compound, space group, system, theory, remark, result, expt.
CuI, -, 2D slab, PBEsol, -, electron affinity 2.65 eV, -
Pb3HfSn2O9, "Cmmm, #65", at 6 GPa, PBEsol, -, computed smallest direct gap 2.635 eV, -
CoRuAl2, "P4/mmm, #123", +3% uniaxial strain along [001], PBEsol, -, mean transverse strain -0.914 %, -
SrCaZr2O6, Pmm2, -, PBEsol, doubtful, hole mass (harmonic mean over directions) 1.820 m_e, -
ScY2Al2N5, "R3m, #160", -, MS2, -, energy of formation -1.36 eV per atom, -
Mg4PbSiO8, "F-43m, #216", -, PBEsol+U, -, mean electron mass 0.24 electron masses, -
In4PAs2Sb, "Amm2, #38", -, PET-OMat-S (machine-learned potential), without LO-TO splitting, top optical phonon 271 cm⁻¹, -
Hf4SSe6Te, "P3m1, #156", +1.5% uniaxial strain along [1-100], PBE+D3(BJ), -, "energy relative to the unstrained cell 1.646 meV/atom; uniaxial stress, positive in tension 1.476 GPa", -
FeCoAl2, "Fm-3m, #225", -, r²SCAN, -, computed band gap 0.00 eV, -
Ti3AlC2, P63/mmc, -1.5% uniaxial strain along [0001], PBE, -, volume 12.6 Å³ per atom, -
ScNbSe4, P-6m2, -, r2SCAN+SOC, doubtful: it includes the strain energy of another functional's geometry, energy of formation -1.04 eV per atom, -
Ba2TiTaO6, "P4/mmm, #123", -2% biaxial strain in the (001) plane, PBE+rVV10L, -, "density of states within about 0.2 eV of the Fermi level 0.229 states/eV per atom; energy relative to the unstrained cell 13.47 meV/atom; mean in-plane stress, positive in tension -8.126 GPa", -
Ti5CN4, "I4/m, #87", +0.8% biaxial strain in the (001) plane, PBE, -, "density of states within about 0.2 eV of the Fermi level 0.400 states/eV per atom; energy relative to the unstrained cell 2.144 meV/atom; mean in-plane stress, positive in tension 4.480 GPa", -
FeTe, P63/mmc, on the lattice of MnTe, PBEsol, -, net moment 0.00 μB per atom, -
RbKSn2O3, R-3m, -1% biaxial strain in the (0001) plane, SevenNet-0+D3(BJ) (machine-learned potential), -, lowest optical phonon at the zone centre (negative if imaginary) -33.87 cm⁻¹, -
TiSTe, P-3m1, on the lattice of MoSTe, r2SCAN+rVV10, -, net moment 0.10 μB per atom, -
2H-ZnS, -, -, PBEsol, -, computed band gap 2.15 eV, "band gap = 3.91 eV (2H, 2 K, gap at Gamma)"
B2 RuAl, -, -1.2% uniaxial strain along [001], LDA+SOC, -, density of states within about 0.2 eV of the Fermi level 0.788 states/eV per atom; mean Fermi velocity 5.484 10⁵ m/s, -
GaAl2B2N5, "Cm, #8", -, HSE06@PBE, -, computed smallest direct gap 4.360 eV, -
L10 CoPt, -, spins alternating (100) planes, LDA, -, density of states within about 0.4 eV of the Fermi level 1.649 states/eV per atom; largest spin moment on one atom 1.535 μB, "CoPt (P4/mmm): ordered moment = 1.7 μB (for Co, on a powder)"
Sr2TiSnO6, "Fm-3m, #225", "+2% biaxial strain in the (001) plane, other dimensions held", PBEsol, -, computed band gap 2.96 eV, -
MgZn2O3, "P3m1, #156", -, HSE06@PBE, -, computed band gap 2.97 eV, "MgZn2O3 (alloy, P63mc): band gap = 3.99 eV (film, optical transmission)"
Sr2ZrTiO6, "I4/m, #87", -3% biaxial strain in the (110) plane, PBE, -, "energy relative to the unstrained cell 28.06 meV/atom; mean in-plane stress, positive in tension -11.85 GPa", -
B2 NbRu, -, -, PET-OMat-S (machine-learned potential), -, volume 16.1 Å³ per atom, volume = 16.14 Å³/atom (diffraction)